DFT results

According to r²SCAN+rVV10, Ti5Ge3 (P63/mcm) has a spin moment of Ti of 0.00 μB. At the vdW-DF3-opt2 level, C14 Laves phase TiCr2 shows a spin moment of Ti of 0.00 μB and a spin moment of Cr of 0.00 μB. According to DFT (PBE), B2 TiNi (Pm-3m) has a spin moment of Ti of 0.00 μB and a spin moment of Ni of 0.00 μB. According to B3LYP, TiCoSn (F-43m) has a spin moment of Ti of 0.35 μB and a spin moment of Co of 1.78 μB. At the DFT (r2SCAN) level, TiFe (Pm-3m) shows a spin moment of Ti of 0.00 μB and a spin moment of Fe of 0.00 μB. At the B3LYP level, B2 TiCo (Pm-3m, #221) shows a spin moment of Ti of 0.43 μB and a spin moment of Co of 1.64 μB. According to HSEsol, titanium(III) oxybromide (Pmmn, #59) has a spin moment of Ti of 0.67 μB. According to DFT (PBEsol), titanium(II) bromide (P-3m1, #164) (remark: it relaxed far from the starting structure) has a spin moment of Ti of 0.66 μB. According to rVV10, beta-Ti3Au (Pm-3n) has a spin moment of Ti of 0.00 μB. At the vdW-DF3-opt2 level, spinel LiTi2O4 shows a spin moment of Ti of 0.00 μB. At the DFT (LDA) level, CdI2-type titanium(II) chloride (P-3m1, #164) shows a spin moment of Ti of 0.00 μB. According to optB88-vdW, A15 Ti3Ir has a spin moment of Ti of 0.00 μB. According to HSEsol, titanium(III) oxide chloride (Pmmn, #59) has a spin moment of Ti of 0.66 μB. At the revPBE+D3 level, perovskite YTiO3 (Pnma, #62) shows a spin moment of Ti of 0.63 μB. When it is measured, the ordered moment is 0.753 μB (for Ti, the component along the 7.6 Å axis, at 2 K, by neutron diffraction, on a powder). At the r²SCAN+rVV10 level, Ti2Ga (P63/mmc, #194) shows a spin moment of Ti of 1.02 μB. According to BEEF-vdW, rhombohedral titanium(III) fluoride has a spin moment of Ti of 0.74 μB. At the r²SCAN+rVV10 level, Na2Ti2Sb2O (I4/mmm, #139) shows a spin moment of Ti of 0.52 μB. At the PBE0 level, B19 TiPd (Pmma) shows a spin moment of Ti of 1.00 μB. According to PBE0, pentatitanium trisilicide (P63/mcm, #193) has a spin moment of Ti of 0.00 μB.